{"compound": "V2O5", "space_group": "P21/c", "method": "r²SCAN+U", "volume per atom [Å³/atom]": 13, "observed": "V2O5 (Pmmn): volume 12.80 Å³/atom (292 K, diffraction)"}
{"compound": "K16NiMo7O32", "space_group": "No. 6", "system": "NM calculation", "method": "r²SCAN+U", "volume per atom [Å³/atom]": 18}
{"compound": "TiO2", "space_group": "No. 12", "method": "DFT-r2SCAN", "volume per atom [Å³/atom]": 13, "observed": "TiO2 (P42/mnm): volume 10.41 Å³/atom (diffraction)"}
{"compound": "LaMgPO", "space_group": "P4/nmm", "method": "DFT-HSE06", "volume per atom [Å³/atom]": 19}
{"compound": "CuTe", "space_group": "No. 166", "method": "r²SCAN+D4", "volume per atom [Å³/atom]": 23, "observed": "CuTe (Pmmn): volume 21.37 Å³/atom (diffraction)"}
{"compound": "BeS", "space_group": "No. 160", "method": "HSE06+D3", "volume per atom [Å³/atom]": 14}
{"compound": "Th2Ge2AsTe", "space_group": "No. 129", "method": "DFT-r2SCAN", "volume per atom [Å³/atom]": 26}
{"compound": "Bi12PdTa2WO28", "space_group": "No. 1", "method": "DFT-HSE06", "volume per atom [Å³/atom]": 15}
{"compound": "CsAuTeSe2", "space_group": "No. 12", "method": "r²SCAN+rVV10", "volume per atom [Å³/atom]": 33}
{"compound": "YCo2B2", "space_group": "No. 139", "method": "DFT-r2SCAN", "volume per atom [Å³/atom]": 12, "observed": "volume 11.84 Å³/atom (diffraction)"}
{"compound": "W4Pd2C3", "space_group": "No. 194", "method": "DFT-r2SCAN", "volume per atom [Å³/atom]": 12}
{"compound": "ZrRhGe", "space_group": "No. 62", "method": "DFT-r2SCAN", "volume per atom [Å³/atom]": 17}
{"compound": "NiCrTe4", "space_group": "No. 12", "method": "r²SCAN+rVV10", "volume per atom [Å³/atom]": 25}
{"compound": "Ni3Pt6AuB", "space_group": "Cmcm", "method": "DFT-r2SCAN", "volume per atom [Å³/atom]": 14}
{"compound": "ordered Sn0.5Ge0.5Te", "space_group": "No. 14", "method": "DFT-r2SCAN", "volume per atom [Å³/atom]": 32}
{"compound": "Ta7WSi16", "space_group": "No. 22", "method": "DFT-r2SCAN", "volume per atom [Å³/atom]": 14}